| Crystal | Space group | System | Functional | Remark | Calculated direct band gap [eV] | measured |
|---|---|---|---|---|---|---|
| GeBi3SbTe7 | #156 | -1.2% (0001) biaxial strain | r²SCAN+rVV10 | - | 0.727 | - |
| Al3B5N8 | #38 | at 2 GPa | DFT-HSE06 | - | 4.106 | - |
| K5NaTe3 | #189 | - | HSE03 | - | 1.617 | - |
| In2Al3As4Sb | #8 | cell parameters taken from Ga2Al3As4Sb | DFT (LDA) | - | 0.632 | - |
| Zn2GeSiN4 | #4 | (001) biaxial strain, ε∥ = +1%, ε⊥ = 0 | DFT (LDA) | - | 2.737 | - |
| SnSi7 | #115 | - | DFT-PBE | - | 0.370 | - |
| In3GaSb2P2 | #35 | at 3 GPa | DFT-r2SCAN | - | 0.293 | - |
| Al3P2As | #156 | - | GW (G0W0@PBE) | - | 3.274 | - |
| Y2InGaSe6 | #187 | at 2 GPa | DFT-HSE06 | - | 0.426 | - |
| Cd4PTe2Br | #25 | - | DFT-PBE | - | 0.297 | - |
| BiSbTe3 | #160 | - | PBEsol+D3 | doubtful: the gap is so narrow that the bands may be crossed or inverted | 0.052 | - |
| orthorhombic LaScO3 | #62 | +1% (001) biaxial strain | HSEsol | - | 5.872 | unstrained LaScO3 (Pnma): band gap = 6.0 eV (onset of optical conductivity) |
| Sr2ZrTiO6 | #87 | uniaxial strain ε = +1% along [001] | AM05 | - | 2.689 | - |
| LiAgTaNbO6 | #146 | uniaxial strain ε = +2% along [1-100] | PW91 | - | 2.133 | - |
| Hf2SnGeO8 | Cmmm | +0.5% biaxial strain in the (001) plane | HSE06@PBE | - | 3.771 | - |
| Mg2SSe | #166 | (11-20) biaxial strain, ε∥ = +2.4%, ε⊥ = 0 | HSE06@PBE | - | 3.361 | - |